Cu incorporated on the Al sublattice (Cu$_\text{Al}$) in NbRu$_{2}$Al (Fm-3m, #225) (1 of 8 replaced) was studied in DFT-PBEsol, where its average DOS within approximately ±0.4 eV of the Fermi level equals 0.401 states/eV per atom.
The (10-10) surface plane of La$_{3}$NiIn$_{3}$Ge$_{2}$ (P-62m, #189) (t$_{film}$ = 19.4 Å) was studied in optPBE-vdW, where its average DOS within approximately ±0.2 eV of the Fermi level equals 0.566 states/eV per atom.
The (10-10) surface plane of Ag$_{2}$Cr$_{2}$TiSe$_{6}$ (P-31m, #162) (t$_{film}$ = 10.8 Å) was studied in DFT-HSE06, where its electron affinity χ equals 4.81 eV.
The (110) surface of Mn2Fe2PdNi3 (P4/mmm) (9.3 Å film) was studied in DFT-PBEsol, where its specific surface energy equals 2.23 J/m2.
Within rVV10, Sb substituting for Sn in VSnS2Se2 (P-3m1) (1 in 4) is found to have an average DOS within approximately ±0.4 eV of the Fermi level of 0.504 states/eV per atom, a spin polarisation in the vicinity of the Fermi level of 60.83 %, a total spin magnetic moment of the cell of 4.158 μB and a largest on-site spin moment of 1.218 μB.
Within WC, KHg$_{4}$As$_{3}$ (P4/mmm, #123) is found to have a volume per atom of 24.9 Å³/atom.
Within DFT-r2SCAN, Ru$_{3}$RhAl$_{4}$ (I4/mmm, #139) is found to have a cell parameter a of 4.208 angstrom, a unit cell dimension c of 11.95 angstrom, a crystallographic density D$_{x}$ of 8.069 g/cm^3, a mean nearest-neighbour distance of 2.575 angstrom and a shortest interatomic distance d$_{min}$ of 2.573 angstrom.
Within DFT-r2SCAN, the (311) surface plane of calcium fluoride (Fm-3m, #225) (t$_{film}$ = 6.5 Å) is found to have an electron affinity χ of 1.44 eV.
Within r2SCAN+D3(BJ), the (010) surface of BaIr2Sn2 (Fddd) (11.5 Å film) is found to have a calculated band-gap energy of 0.00 eV.
Within r2SCAN+SOC, P substituting for S (site 2 of 4) in ZrSn3S6Te2 (Cm) (1 in 12) (remark: doubtful: it includes the strain energy of another functional's geometry) is found to have a ΔE$_{sub}$ of 1.43 eV.
When LiYMo3O8 (P3m1) is measured, a = 5.781, c = 5.153 Å (hexagonal layered Mo3O8 type, powder XRD). Within DFT-r2SCAN, LiYMo$_{3}$O$_{8}$ (P3m1, #156) is found to have a cell parameter a of 5.775 angstrom and a unit cell dimension c of 5.183 angstrom.
Within HSEsol, KMnSbI$_{6}$ (P312, #149) is found to have a calculated largest gap near E$_{F}$ of 3.384 eV, a calculated electronic gap between occupied and empty levels of 3.384 eV and a largest on-site spin moment of 4.509 μB.